Compound & Symmetry & System & measured & Method & Remark & Calculated E$_{g}$ [eV] \\
\hline
HfSiO$_{4}$ & Ima2 & - & HfSiO4 (amorphous): band gap 6.0 eV & GGA-PBE & - & 4.49 \\
PbBrI & P3m1 & ultrathin sheet, 3 layers thick & - & HSE06@PBE & - & 3.01 \\
(100) Al$_{3}$AgLa surface & I4mm & 13.1 Å thick & - & GGA-PBE & - & 0.00 \\
(111) In$_{3}$La surface & Pm-3m & 10.9 Å thick & bulk In3La (AuCu3 type, Pm-3m): band gap 0 eV (a metal, no gap) & GGA-PBE & - & 0.00 \\
CsCl & - & (110) film, about 14 Å thick, with I for the outermost Cl & - & PBE0+D3(BJ)-ATM & - & 5.05 \\
InSbSTe$_{2}$ & R3m & - & - & PBE+D3(BJ) & doubtful: the gap is so narrow that the bands may be crossed or inverted & 0.12 \\
marcasite-type RuAs$_{2}$ & Pnnm & - & band gap 0.8 eV (powder, 300 K, optical reflectance) & GGA-PBE & - & 0.49 \\
(001) Nb$_{2}$HfCN$_{2}$ surface & Immm & 14.1 Å thick & - & GGA-PBEsol & - & 0.00 \\
ScAlN2 & R3m & - & - & HSE06 hybrid DFT & - & 4.18 \\
Al$_{6}$SbP$_{2}$As$_{3}$ & P31m & - & - & HSE06@PBE & - & 2.30 \\
(110) PdCoFe$_{2}$ surface & P4/mmm & 7.6 Å thick & - & GGA-PBEsol & - & 0.00 \\
(010) SnGe$_{3}$Te$_{4}$ surface & Cm & 10.6 Å thick & - & HSE06 hybrid DFT & - & 0.70 \\
SrF$_{2}$ & - & thin film exposing the (110) face, roughly 8 Å in thickness, outermost Sr sites occupied by Ca & - & GGA-PBEsol & - & 5.71 \\
(11-20) Al$_{2}$InAs$_{3}$ surface & P3m1 & 8.2 Å thick & - & HSE06@PBE & - & 1.76 \\
(010) GaIn$_{2}$P$_{2}$As surface & Imm2 & 18.3 Å thick & - & HSE06@PBE & - & 1.60 \\
(001) Pb$_{3}$S$_{2}$Se surface & Immm & 19.0 Å thick & - & GGA-PBEsol & - & 0.00 \\